DFT-PBE predicts that neutral V(Ru) in RuCuAl4 (R-3m) (calculated in a cell of 24 atoms) has an electronic DOS in a window of about ±0.4 eV centered on the Fermi energy of 0.403 states/eV per atom. MS2 predicts that the (10-10) surface of wurtzite MgO (P63mc) (8.6 Å film) has an ionization potential (IP) of 5.50 eV. Experimentally, MgO (Fm-3m) has an ionisation energy of 9.1 eV (UPS). r2SCANh gives ordered Sc0.75Al0.25N (P-43m) (remark: doubtful: it includes the strain energy of another functional's geometry) an E_mix (ref. AlN and ScN, both F-43m) of 80.86 meV/atom. PBEsol+SOC gives the 4H-gold(0001) surface (P6_3/mmc) (d_slab = 12.0 Å) an electronic DOS in a window of about ±0.2 eV centered on the Fermi energy of 0.333 states/eV per atom. RPBE predicts that the FeNiB2(100) surface (Pmn2_1) (d_slab = 6.1 Å) (remark: doubtful: it includes the strain energy of another functional's geometry) has a surface formation energy of 2.72 J m⁻². DFT-r2SCAN gives the ordered Hg0.5Mg0.5Te(11-20) surface (R3m) (d_slab = 4.6 Å) an ionization potential (IP) of 5.69 eV. PBE+D3(BJ) gives neutral H(i) in HfZrSe2Te2 (P3m1) (supercell size: 24 atoms, reference: pure elements) a formation energy E_f of 0.65 eV. BLYP predicts that the (10-10) surface of HfTi2N3 (P-3m1) (7.9 Å film) (remark: doubtful: it includes the strain energy of another functional's geometry) has a surface formation energy of 2.26 J m⁻². DFT-PBEsol predicts that the ordered In0.75Al0.25N(11-20) surface (P3m1) (d_slab = 5.1 Å) has a mean nearest-neighbour distance of 1.994 Å, a vertical distance between the film's topmost and bottommost nuclei of 3.684 Å and a separation of the closest pair of atoms of 1.801 Å. HSE06@PBE predicts that the (100) surface of Sn2ZnO3 (C2/m) (8.9 Å film) has a calculated band gap of 2.74 eV. DFT (LDA) predicts that neutral V(Hf) in ordered Hf0.5Zr0.5O2 (I4_1/a) (calculated in a cell of 24 atoms) (remark: doubtful: the cell isn't fully relaxed) has a net spin magnetisation per cell of 2.215 Bohr magnetons and a maximum site-projected spin moment of 0.344 Bohr magnetons. DFT-PBEsol gives neutral Li(i) in rutile titanium dioxide (P4_2/mnm) (24-atom supercell, O-rich conditions) a formation energy E_f of -1.21 eV. PET-OMat-S (machine-learned potential) gives Rb4SnS4 (P-43m) a V/N of 35.5 Å³ per atom. In the lab, Rb4SnS4 (P-43n) shows a volume of 33.81 Å³/atom (294 K, diffraction). DFT-PBE gives S(P) (site 1 of 2) in Mn2P (dimanganese phosphide) (P-62m) (site fraction 1/9) an electronic DOS in a window of about ±0.4 eV centered on the Fermi energy of 0.876 states/eV per atom, a spin polarisation in the vicinity of the Fermi level of 27.28 %, a net spin magnetisation per cell of 32.28 Bohr magnetons and a maximum site-projected spin moment of 2.672 Bohr magnetons. r2SCAN+rVV10 predicts that a neutral In vacancy (next to 1 In and 3 S) in InGaSSe (P3m1) (48-atom cell, from the pure elements) (remark: doubtful: it includes the strain energy of another functional's geometry) has a formation energy E_f of 2.94 eV. r2SCAN+D4 gives Tl3Al3Se5Te (Cm) an E_form of -0.55 eV atom⁻¹. DFT-r2SCAN gives neutral V(Si) (site 1 of 3) in open-framework silicon (Si24) (calculated in a cell of 36 atoms) an average outward displacement of the defect's nearest neighbors of -0.096 Å and a maximum host-atom displacement of 0.334 Å. PET-OMat-S+D3(BJ) (machine-learned potential) predicts that neutral Bi(Se) (next to 1 Bi and 5 Sb) in BiSb3Se2Te4 (P1) (supercell size: 30 atoms, reference: pure elements) has a formation energy E_f of 1.53 eV. DFT-PBE predicts that the InGa2Sb2Bi(11-20) surface (P3m1) (d_slab = 6.7 Å) (remark: doubtful) has an electronic DOS in a window of about ±0.2 eV centered on the Fermi energy of 0.077 states/eV per atom. DFT-r2SCAN predicts that the Pb2Sn4Se3Te3(110) surface (P2/m) (d_slab = 11.3 Å) has an ionization potential (IP) of 4.61 eV. DFT-r2SCAN predicts that N(O) (site 1 of 3) in ScLuAl2O6 (P-3m1) (site fraction 1/18) has a calculated widest gap in the density of states around EF of 3.914 eV and a calculated gap between the highest occupied and lowest unoccupied levels of 0.000 eV. DFT-PBEsol predicts that N(O) (site 4 of 4) in ordered Sn0.75Ge0.25O2 (Pmmm) (site fraction 1/16) has a net spin magnetisation per cell of 1 Bohr magnetons and a maximum site-projected spin moment of 0.557 Bohr magnetons. DFT-PBEsol gives a (11-20) film of BeZrB (roughly 8 angstroms thick, using the ordered phase's crystallographic axes, outermost beryllium atoms replaced by magnesium) a mean nearest-neighbour distance of 2.107 Å, an out-of-plane distance between the outermost atoms of 8.850 Å and a first-neighbor distance from a substitutional site to the film's host atoms of 2.254 Å. DFT-r2SCAN predicts that neutral V(Nb) (site 3 of 3) in ordered Ta0.25Nb0.75N (Pmm2) (calculated in a cell of 32 atoms) has an average outward displacement of the defect's nearest neighbors of 0.081 Å and a maximum host-atom displacement of 0.105 Å.